Calculated properties

Measurements on Fe2As (P4/nmm) find a Debye temperature of 296 K (polycrystal, calorimetric, low-temperature specific heat). At the r2SCAN level, diiron arsenide (space group P4/nmm, no. 129) shows a v_L of 4.53 km/s, a S-wave velocity V_S of 2.13 km/s and a T_D of 294 K.
In experiments on CdCl2 (R-3m), the formation enthalpy is -1.35 eV/atom (298 K, thermochemical tables). At the rev-vdW-DF2 level, CdCl2 (space group R-3m) shows a formation energy per atom of -1.24 eV per atom.
At the PBE+D3 level, theta-CuAl2 (space group I4/mcm) shows a C33 of 200 GPa, a C44 of 30.9 GPa and a C66 of 48.9 GPa.
At the r2SCAN level, trigonal cesium bismuth bromide shows a cohesive energy of 2.75 eV per atom.
As measured, CoSe2 (Pa-3) has a volume of 16.76 Å³/atom (diffraction). At the r2SCAN+D3 level, cubic CoSe2 (space group Pa-3) shows a cell volume per atom of 16.6 Å3/atom.
Measurements on CdTeO3 (phase not stated) find a band gap of 3.9 eV (direct). According to G₀W₀@HSE06, β-cadmium tellurite (on the r2SCAN structure) has a calculated E_gap of 4.72 eV.
Measurements on PbVO5SeF (orthorhombic) find a band gap of 2.69 eV. At the HSE06 level, PbVO₅SeF (space group Pbca, no. 61) (on the r2SCAN structure) shows a calculated E_gap of 4.05 eV.
When CaMgSi2O6 (C2/c) is measured, the bulk modulus is 108 GPa (diopside). According to r2SCAN, clinopyroxene calcium magnesium metasilicate has a compression modulus of 117 GPa.
As measured, Li4GeS4 (Pnma) has a = 14.034, b = 7.755, c = 6.15 Å (diffraction, on the paper's own axes). At the AM05 level, lithium thiogermanate (space group Pnma, no. 62) shows a unit-cell parameter a of 14.104 Å, a cell length b of 7.753 Å and a lattice constant c of 6.140 Å.
Measurements on KFeO2 (Pbca) find a = 5.577, b = 11.227, c = 15.89 Å (diffraction, on the paper's own axes). At the r2SCAN level, potassium ferrite (space group Pbca, no. 61) shows a cell length b of 11.166 Å and a lattice constant c of 15.896 Å.
As measured, LiF (Fm-3m) has a longitudinal speed of sound of 7.2 km/s (298 K), a transverse speed of sound of 4.305 km/s (NaCl structure, polycrystal, derived from elastic constants and density, VRH average) and a Debye temperature of 730 K. According to r2SCAN+rVV10, LiF (space group Fm-3m) has a v_L of 7.65 km/s, a S-wave velocity V_S of 4.68 km/s and a T_D of 773 K.
According to PBE+D3, titanic chloride (space group P2₁/c, no. 14) has a formation energy per atom of -1.67 eV per atom.